DFT results

At the PET-OMat-S+D3(BJ) (machine-learned potential) level, YInAl₂N₄ (P4/mmm) (with the lattice vectors of ScInAl₂N₄) shows a bulk modulus of 271 GPa.
According to optB88-vdW, Au₂In (P6₃/mmc) (with the lattice vectors of Cu₂In) has a theoretical band gap of 0.00 eV.
According to PET-OMat-S+D3(BJ) (machine-learned potential), SeS (P2) (1.5 GPa) has a volume of 22.5 Å³ per atom.
According to rev-vdW-DF2, AlB₄N₅ (Cm) (8 GPa) has a volume of 8.2 Å³ per atom.
According to DFT (PBE), Fe₃Rh₂Co₃Ga₂ (P4mm) has a density of states within about 0.2 eV of the Fermi level of 0.526 states/eV per atom, a spin polarisation near the Fermi level of -38.40 % and a largest spin moment on one atom of 2.977 μB.
At the DFT (PBEsol) level, W₂MoN₃ (Amm2) shows a theoretical band gap of 0.00 eV.
According to DFT (PBEsol), PtNiSi2 (Pmn21) (+0.75% uniaxial strain along [010]) has a density of states within about 0.2 eV of the Fermi level of 0.273 states/eV per atom, an energy relative to the unstrained cell of 0.498 meV/atom and a uniaxial stress, positive in tension of 1.525 GPa.
At the hybrid DFT (HSE06) level, Ba₂TiSnO₆ (P4mm) shows a theoretical band gap of 3.63 eV.
According to PET-OMat-S (machine-learned potential), Sm2YCdZn4 (R-3m) has an elastic constant C44 of 24.11 GPa, a Poisson's ratio (Hill average) of 0.312, a longitudinal speed of sound in a polycrystal of 3.591 km/s, a transverse speed of sound in a polycrystal of 1.875 km/s and an elastic Debye temperature of 221.5 K.
According to PET-MAD-S 1.6 (machine-learned potential), AuAg₉In₂ (Cmmm) (-1.6% uniaxial deformation along [100]) has an energy relative to the unstrained cell of 1.141 meV/atom and a uniaxial stress, positive in tension of -1.328 GPa.
At the revTPSS level, WGeSi (I4mm) shows a density of states within about 0.2 eV of the Fermi level of 0.154 states/eV per atom and a mean Fermi velocity of 4.935 10⁵ m/s.
According to PET-OMat-S (machine-learned potential), Ru₂Pd₃Si₁₀ (I4/mmm) has a formation energy of -0.26 eV per atom.
In experiments on unstrained V3S4 (P63/m), the volume is 16.91 Å³/atom (170 K, diffraction). According to WC, V₃S₄ (P6₃/m) (-0.8% uniaxial deformation along [112̄0]) has a volume of 16.1 Å³ per atom.
At the DFT (PBE) level, LaCuMo₂O₆ (P4/mmm) shows a lowest optical phonon at the zone centre (negative if imaginary) of -64.37 cm⁻¹.
At the DFT (r2SCAN) level, TiVCo₂Si₂ (Pmn2₁) (under biaxial strain of +1.5% in the (001) plane, other dimensions fixed) shows a theoretical band gap of 0.00 eV.
At the DFT (PBE) level, Zr₂CN (R3̄m) shows a density of states within about 0.4 eV of the Fermi level of 0.251 states/eV per atom.
At the DFT (PBEsol) level, Sn₂GeSiO₈ (Cmm2) shows a mean electron effective mass of 0.23 electron masses.
At the DFT (PBE) level, CuCo4AlSe8 (F-43m) (-0.5% uniaxial strain along [111]) shows a volume of 18.6 Å³ per atom.
Measurements on unstrained Ni2CuSn (Fm-3m) find a volume of 13.05 Å³/atom (diffraction). At the DFT (PBE) level, Ni₂CuSn (Ama2) (under biaxial strain of -0.5% in the (001) plane) shows a volume of 13.5 Å³ per atom.
At the DFT (PBEsol) level, Li₃TaSe₂Te₂ (Cmm2) (remark: without LO-TO splitting) shows a highest zone-center phonon frequency of 395 cm⁻¹.
At the CHGNet 0.3.0 (machine-learned potential) level, Ba₂TiVS₆ (P3̄m1) (under biaxial strain of -0.75% in the (112̄0) plane) shows an energy relative to the unstrained cell of 0.463 meV/atom and a mean in-plane stress, positive in tension of -0.415 GPa.
According to DFT (PBEsol), PtAuCu₂Zn₄ (Pmmm) has a density of states within about 0.2 eV of the Fermi level of 0.268 states/eV per atom.
According to DFT (LDA), MgLi₂ (Fd3̄m) (under biaxial strain of +2% in the (001) plane, other dimensions fixed) has a density of states within about 0.2 eV of the Fermi level of 0.529 states/eV per atom, an energy relative to the unstrained cell of 2.908 meV/atom and a mean in-plane stress, positive in tension of 1.179 GPa.
According to PET-OMat-S (machine-learned potential), MgZnO2 (P-4m2) has a lowest optical phonon at the zone centre (negative if imaginary) of 109.7 cm⁻¹.